Computed values

formula, space group, system, method, remark, ε(0), lab value
monoclinic CdZn2Te3, Cc, +0.75% biaxial strain in the (001) plane, DFT-r2SCAN, -, 10.9, -
hexagonal CsLuS2, P63/mmc, -, DFT-PBEsol, -, 12.7, -
rhombohedral BeCdZn2Te4, R3m, -, DFT-PBEsol, doubtful, 11.0, -
trigonal SrInP, P3m1, -, DFT-PBEsol, doubtful, 17.5, -
Rb2AsOF5, I4mm, -, DFT-PBEsol, -, 5.8, -
cubic Cs2RbScF6, Fm-3m, on the lattice of Cs2RbAlF6, DFT-r2SCAN, -, 7.9, -
monoclinic Li2HgGeS2Se2, C2, -, DFT-r2SCAN, -, 11.0, -
CsAgO2, Pmmm, -, DFT-PBEsol, doubtful, 10.2, -
rhombohedral GaN, R3m, -0.8% biaxial strain in the (0001) plane, DFT-PBEsol, -, 10.3, unstrained GaN (P63mc): static permittivity 9 (300 K)
rhombohedral Sc2YAl2N5, R-3m, -, DFT-PBEsol, -, 37.1, -
cubic K2AgRhF6, Fm-3m, -, r2SCAN+D3(BJ), -, 12.4, -
orthorhombic LuTaO4, Cmcm, -, DFT-r2SCAN, -, 9.1, "LuTaO4 (M'-type fergusonite, P2/a, P2/c): static permittivity 16.2 (ceramic, 300 K, infrared reflectivity fit)"
monoclinic ScInNb2O8, P2, -, DFT-PBEsol, -, 23.4, -
monoclinic Ba2LaBiO6, C2/m, -, DFT-r2SCAN, -, 23.6, -
hexagonal CsSrCO3F, P-6m2, -0.75% biaxial strain in the (11-20) plane, DFT-PBEsol, -, 7.2, -
hexagonal Na3Sr3AsSb2, P-62m, at 6 GPa, DFT-r2SCAN, -, 12.5, -
monoclinic Sc2O3, -, -0.75% uniaxial strain along [001], DFT-r2SCAN, -, 23.0, unstrained Sc2O3 (Ia-3): static permittivity 14
rhombohedral CdZnGa4O8, R3m, -, DFT-PBEsol, doubtful, 12.9, -
rhombohedral LiMgP, R-3m, -, DFT-PBEsol, -, 11.4, -
monoclinic Pb3ZnSeTe3, Cm, -, DFT-r2SCAN, doubtful, 32.5, -
cubic Cs2RbGaF6, Fm-3m, -, DFT-PBEsol, -, 9.7, -
tetragonal CdS, P42/mnm, -2.4% uniaxial strain along [110], r2SCAN+D4, -, 8.4, unstrained CdS (P63mc): static permittivity 8.9 (300 K)
trigonal NaLi2YP2, P-3m1, -, DFT-r2SCAN, -, 24.0, -
Sr2BaCaMg2P2As2, Cm, -, r2SCAN+D3(BJ), -, 14.4, -
triclinic Na2CdZn3AlGaO8, P1, -, DFT-r2SCAN, -, 7.3, -
monoclinic Rb2LaBiTeS3, Pm, -, DFT-PBEsol, -, 22.1, -
monoclinic K3Rh3TeSe5, Cm, -, DFT-PBEsol, doubtful, 15.5, -
RhAsSe, P213, -, DFT-PBEsol, -, 26.3, -
MgAlAsO, Pca21, -, DFT-PBEsol, doubtful, 13.2, -
SrNiO3, P63mc, -, DFT-PBEsol, -, 18.4, -
orthorhombic Ba2SrO3, Immm, -, DFT-PBEsol, -, 53.5, -
monoclinic La2Ge2S3OCl2, Pm, -, DFT-PBEsol, doubtful, 11.5, -